Computed values

Compound	Space group	Case	lab value	Functional	Remark	Volume [Å³ per atom]
SrAg2SiS4	I222, orthorhombic	-	-	HSE06	-	22.2
ordered In0.25Ga0.75P0.25Sb0.5As0.25	Pmm2, orthorhombic	-	-	LDA	-	25.5
silicon dioxide (SiO2)	I-42d, tetragonal	-	SiO2 (P3221): volume 12.56 Å³/atom (diffraction)	LDA	-	14.8
ordered Cd0.25Hg0.75S0.25Se0.75	Pm, monoclinic	-	-	r²SCAN	-	28.5
MgTi2W	P4/mmm	-	-	HSE06	-	17.7
ordered Cd0.5Zn0.5SnAs2	I-4, tetragonal	under 4.5 GPa pressure	-	r²SCAN	-	25.1
ordered In0.25Ga0.25Al0.5Sb0.5As0.5	Cm, monoclinic	uniaxial [010] strain of +1.2%	-	r²SCAN	-	27.4
Cu3Au-type TiPt3	-	uniaxial [111] strain of -2%	unstrained TiPt3 (Pm-3m): volume 14.80 Å³/atom (diffraction)	r²SCAN	-	14.9
moncheite (platinum ditelluride)	-	uniaxial [11-20] strain of -0.5%	unstrained PtTe2 (P-3m1): volume 24.43 Å³/atom (diffraction)	HSE06	-	25.2
Lu2VAsO8	I-4m2	-	-	r²SCAN	-	12.7
gallium(III) nitride (GaN)	-	-	volume 11.52 Å³/atom (diffraction)	rev-vdW-DF2	-	11.6
CdIn2S4	P-42m	-	CdIn2S4 (Fd-3m): volume 22.48 Å³/atom (diffraction)	HSE06	-	26.3
bismuth(III) arsenate (BiAsO4)	I4_1/a, tetragonal	-1.5% equibiaxial strain in (110)	unstrained BiAsO4 (I41/a): volume 12.58 Å³/atom (diffraction)	PET-OMat-S (machine-learned potential)	-	12.9
Ta3In	P4/mmm	-2.4% biaxial strain in the (100) plane	-	PET-MAD-S 1.6 (machine-learned potential)	-	18.3
Fe2PtPd	P4/mmm, tetragonal	-	-	EAM (force field)	-	13.0
NbW2C2	R-3m, rhombohedral	-	-	PBEsol	-	11.8
YVN2	P6_3/mmc, hexagonal	-	-	PBEsol	-	10.8
WO3	Im-3	-	WO3 (P21/c): volume 13.22 Å³/atom (diffraction)	HISS	doubtful	13.3
ordered GeS1.5Se0.5	Pm, monoclinic	-	-	rVV10	-	21.3
CsPbO6I	P312, trigonal	-	-	HSE06	-	19.4
LuWO4	P2/c, monoclinic	under 15 GPa pressure	-	r2SCAN+SOC	-	10.9
K2CdSnS4	I-4, tetragonal	-	-	r2SCAN+D3(BJ)-ATM	-	28.1
AuAlSe2O8	C2/m, monoclinic	-	-	PBEsol	-	15.0
Sc4HfNbCo6	I4/mmm, tetragonal	-	-	PBEsol	-	14.7